DFT results

Formula, Space group, Case, experimental value, Theory, Remark, Result
AlIn4P4Sb, No. 8, -, -, MACE-MPA-0 (machine-learned potential), -, lowest zone-centre optic mode frequency (negative when imaginary) 31.21 cm^-1
Bi2Cs4O5, No. 8, -, -, SCAN+rVV10, -, effective mass of electrons 1.30 m_0
Cu2SnS3, Imm2, -, "Cu2SnS3 (Cc): volume 20.06 Å³/atom (293 K, diffraction)", GGA-PBEsol, -, cell volume per atom 20 Å^3/atom
ScYGe2, No. 26, "neutral Sc antisite on the Y site, 32-site supercell", -, TM, -, average DOS within approximately ±0.4 eV of the Fermi level 0.498 states/eV per atom
AlW2, -, "(11-20) film, slab thickness ca. 13 Å, Miller indices {110} referred to the underlying cubic lattice", -, WC, -, electron work function 5.0 eV
CoPdNi, C2/m, -, -, EAM (force field), -, incompressibility 163 GPa
ZrHf4C2N3, No. 12, "(100) face, film thickness 14.0 Å", -, r²SCAN, -, average nearest-neighbor distance ⟨dNN⟩ 2.182 angstrom; geometric slab thickness excluding atomic radii 12.75 angstrom; minimum atomic pair distance r_min 2.018 angstrom
Hf4ZrTiS2Se10, P1, -, -, PET-OMAD-S (machine-learned potential), doubtful: it includes the strain energy of another functional's geometry, "energy of mixing ΔE_mix (reference states: Hf2TiSSe5 and Hf2ZrSSe5, both in space group Cm) 1.906 meV atom⁻¹"
CuAu2, No. 139, -, -, AM05, doubtful: it includes the strain energy of another functional's geometry, ΔEf 0.0 eV per atom
AlCo2Ta, No. 225, "As dopant on a Co site, substitution level 1/16", -, AM05, doubtful: it includes the strain energy of another functional's geometry, substitution energy E_sub 2.0 eV
Sr6Zn5Al, Cmmm, -, -, GGA-PBEsol, -, cell volume per atom 28 Å^3/atom
α-Fe, -, "(110) face, film thickness 7.9 Å", Fe (Im-3m): mean surface energy 2.1 J/m² (generally measured just below the melting point), MEAM (force field), -, γ_surf 2.3 J m⁻²
Hf5CdSi4, Imma, far pair, -, WC, -, average DOS within approximately ±0.4 eV of the Fermi level 0.536 states/eV per atom
tetragonal AlPt3, No. 127, "Lu dopant on a Pt site (site 2 of 3), substitution level 1/24", -, N12, -, substitution energy E_sub -1.5 eV
Ni2PtMo, No. 139, -, -, PET-OMat-S (machine-learned potential), -, incompressibility 236 GPa
Ni3Pt5Fe2, No. 12, -, -, GGA-PBEsol, -, mean bond length at the Fe site for 12-fold coordination 2.645 angstrom